DFT results

Formula, Symmetry, Method, Remark, Bulk modulus [GPa], experimental value
Al8Ir2RhTi, P4/mmm, PET-OMat-S (machine-learned potential), -, 109, -
Cr3Si-type RhNb3, -, PBEsol, -, 220, -
AlInBSb3, P3m1, HSE06, -, 58, -
Al2CuNiZn2Ti2, P-4m2, SevenNet-l3i5 (machine-learned potential), -, 118, -
ordered Ga0.4Al0.6As, Cm, HSE03, -, 73, -
AlK2O2F, P-3m1, PET-OMat-S (machine-learned potential), -, 87, -
ZnTi2Ge, P4/mmm, HSEsol, -, 142, -
SnAsSe, Pnna, PET-OMat-S+D3(BJ) (machine-learned potential), -, 25, -
Bi2ZrSrO8, C2/m, PBEsol, doubtful: it relaxed to a cell whose proportions differ from the given one's by over 8%, 135, -
Pb2CdI6, C2/m, rVV10, -, 17, -
BiCdLiF6, P3, PBEsol, -, 79, -
Cu4PtMg, F-43m, PBEsol, -, 153, -
CuLaO2, P63/mmc, HISS, -, 112, "CuLaO2 (delafossite, rhombohedral, R-3m): bulk modulus 154 GPa (powder, high-pressure XRD)"
HfTe4, P4/mcc, PET-OMAD-S (machine-learned potential), -, 33, -
La2Sn2S3OCl2, Pm, MACE-MPA-0 (machine-learned potential), -, 15, -
WYO4, C2/c, MACE-MPA-0 (machine-learned potential), -, 144, -
MgSO4 (magnesium sulfate), Pmn21, r2SCAN, -, 86, MgSO4 (Cmcm): bulk modulus 64.11 GPa (neutron powder diffraction to 6.4 GPa at room temperature)
Al2Pt2CaMg, P-3m1, PBEsol, -, 79, -
Al2Se5, C2/m, rVV10, -, 23, -
BaIrF6 (barium hexafluoroiridate(IV)), R-3m, PBEsol, -, 55, -
CdSbP, I212121, SevenNet-l3i5 (machine-learned potential), -, 27, -
ZnMg5Te2SSe3, P1, PBEsol, -, 45, -
TaW3Mo4, Pmmm, PBEsol, -, 289, -
PdBaO3, R-3, PET-OMat-S (machine-learned potential), -, 89, -
Zr6AgIn, Pm-3, SevenNet-l3i5 (machine-learned potential), -, 93, -
ordered Ca2NCl0.5I0.5, P-6m2, MACE-MPA-0+D3(BJ) (machine-learned potential), -, 57, -
Cd4HgS4Se, R3m, PBEsol, -, 59, -
Pb3BaTe4, Cmmm, PET-OMAD-S (machine-learned potential), -, 34, -
TaAu3Se4, P-43m, HSE06, -, 31, -
Rb4AuCl3, Pm-3m, PET-MAD-S 1.6 (machine-learned potential), -, 15, -
Co2MoTa, Pmmm, MACE-MPA-0 (machine-learned potential), -, 236, -
Mg4CoNiO6, C2/m, rigid-ion Morse (force field), -, 171, -